DFT results

PBEsol predicts that InBP2 (#160) (at p = 4.5 GPa) has an average volume per atom of 17 Å³/atom.
LDA predicts that Zn5S3Se2 (#8) (uniaxial strain ∥ [001]: +3%) has a hole effective mass (harmonic mean over directions) of 0.273 m_e.
r2SCAN gives barium manganese niobium oxide (Ba4MnNbO8) (#65) a maximum site-projected spin moment of 3.750 μ_B.
MACE-MPA-0 (machine-learned potential) gives TiO2(B) (#12) (+1.2% (010) biaxial strain) an average volume per atom of 12 Å³/atom. As measured, unstrained TiO2 (P42/mnm) has a volume of 10.41 Å³/atom (diffraction).
r2SCANh predicts that Al3AsSb2 (#44) has a calculated energy band gap of 1.9 eV.
PBE gives strontium magnesium phosphide (SrMg2P2) (#164) an average volume per atom of 23 Å³/atom.
PBE gives lithium ruthenium silicide (LiRu3Si2) (#191) (remark: doubtful: it includes the strain energy of another functional's geometry) a heat of formation of 0.0 eV atom⁻¹.
PBE predicts that MnCo intermetallic (#166) (uniaxial strain ∥ [11-20]: +2%) (remark: doubtful) has a net magnetic moment μ of 0.4 μB per atom.
PBEsol predicts that ScNbCS (#160) has an average volume per atom of 14 Å³/atom.
r2SCAN predicts that barium tin oxide (BaSnO3) (#221) (cell parameters taken from BaFeO3) has a G_VRH of 150.5 GPa, an E_Hill of 386.6 GPa, a c11 of 542.8 GPa, a c12 of 177.2 GPa and a c44 of 132.1 GPa. As measured, unstrained BaSnO3 (Pm-3m) has a shear modulus of 99.9 GPa (ceramic, 298 K, 95% dense) and a Young's modulus of 244 GPa (ceramic, 298 K, 95% dense).
PBEsol gives lithium sodium oxide (LiNaO) (#129) (-0.8% (001) biaxial strain) a relative change in the (001) interplanar spacing of 0.608 %.
PBE0@PBE predicts that a 2D sheet of indium gallium selenide (In5GaSe6) (ε_biax = -1.5% in plane) (remark: doubtful) has an electron affinity (EA) of 3.6 eV.
PBEsol predicts that mercury cadmium telluride (HgCd2Te3) (#156) (cell parameters taken from HgZn2Te3) has an average nearest-neighbor distance of 2.691 Å and an average Cd-site bond length (4 nearest neighbors) of 2.690 Å.
PBEsol gives AlCu (R-3m) (-3% biaxial strain in the (0001) plane) a density of states within about 0.2 eV of the Fermi energy of 0.323 states/eV per atom, a mean Fermi speed of 8.443 10⁵ m/s, an energy relative to the unstrained structure of 20.52 meV per atom and an average in-plane stress (σxx + σyy)/2 (tensile > 0) of -8.566 GPa.
PBE gives a sheet of NbS2 (on the lattice of NbSe2) (remark: without LO-TO splitting) a highest Γ-point phonon frequency of 370 1/cm.
PET-MAD-S 1.6 (machine-learned potential) gives indium gallium antimonide (InGa3Sb4) (#6) (uniaxial strain ∥ [001]: -1.5%) an energy relative to the unstrained structure of 1.729 meV per atom and a uniaxial stress (+ tensile, − compressive) of -1.162 GPa.
PET-OMat-S (machine-learned potential) predicts that tantalum niobium titanium carbide (Ta2Nb3TiC6) (#6) has an incompressibility of 292 GPa.
PBE+U gives lithium manganese hafnium fluoride (LiMnHf2F11) (#8) a lattice parameter a of 8.941 Å, a cell parameter along the b axis of 6.805 Å, a unit-cell parameter c of 7.832 Å and a cell angle beta (conventional cell) of 116.5 deg.
PBE gives a 2D sheet of TiSn3S7Se a lattice parameter a of 7.352 Å, a cell parameter along the b axis of 12.75 Å, an average nearest-neighbor distance of 2.512 Å and a thickness d from the bottommost to the topmost atom of 3.054 Å.
PBEsol gives Ni2GeSi (#4) (+1.2% (001) biaxial strain) an average volume per atom of 12 Å³/atom.
PBEsol predicts that Sb (Pm-3m) has an average volume per atom of 29 Å³/atom. As measured, it has a volume of 31.55 Å³/atom (diffraction).
PBEsol predicts that hafnium tantalum molybdenum silicide (HfTaMoSi6) (#3) has an average volume per atom of 14 Å³/atom.
PBEsol predicts that Cd3SeTe2 (#164) has an average volume per atom of 25 Å³/atom.
PET-OMAD-S (machine-learned potential) predicts that TaNbO5 (P21/m) (at 16 GPa) has an average volume per atom of 13 Å³/atom.
rigid-ion Morse (force field) gives barium strontium titanium oxide (BaSrTi2O6) (#107) (-2% (100) biaxial strain) an average volume per atom of 12 Å³/atom.
GW (G0W0 from PBE) predicts that NbSe2Br2 (C2/m) (+3.6% biaxial strain in the (001) plane) has a calculated energy band gap of 1.2 eV.
r2SCAN predicts that potassium titanium vanadium oxide (K2Ti6V2O17) (#12) has a maximum site-projected spin moment of 0.990 μ_B.
HSE06@PBE predicts that Sn3SiGe5C9 (#157) (-1% (0001) biaxial strain) has a calculated lowest direct band-gap energy E_dir of 2.708 eV.
LDA gives gallium indium antimonide (GaInSb2) (#156) (-2% (0001) biaxial strain) a relative change in the (0001) interplanar spacing of 1.006 %.
PBE gives MnSeO4 (#63) (ferromagnetic) a calculated energy band gap of 0.4 eV.
PBE gives V4WCN4 (#156) (cell parameters taken from Nb4WCN4) a calculated energy band gap of 0.0 eV.
PBE predicts that hafnium zirconium titanium nitride (HfZrTiN3) (#156) (uniaxial strain ∥ [0001]: +0.5%) has an avg. transverse strain εT of -0.151 %.